DFT results

In the lab, CsI (Pm-3m) shows a highest zone-centre phonon of 63.71 cm⁻¹ (measured phonon dispersion). According to LAK, CsCl-type CsI (Pm-3m) (remark: without LO-TO splitting) has a top optical phonon of 61 cm-1.
At the r2SCAN0 level, cryolite (trisodium hexafluoroaluminate) shows an electronic permittivity of 1.78.
In the lab, CdSiO3 (P21/c) shows a formation enthalpy of -1189 kJ/mol, or -2.465 eV/atom (monoclinic, 298 K). According to HSEsol, monoclinic cadmium metasilicate has an energy of formation of -2.3 eV/atom.
In the lab, LiGaS2 (Pna21) shows a band gap of 4.15 eV (orthorhombic Pna21, single crystal, optical absorption). According to r2SCAN0, orthorhombic lithium gallium sulfide (using the r²SCAN-relaxed structure) has a calculated band gap of 5.3 eV.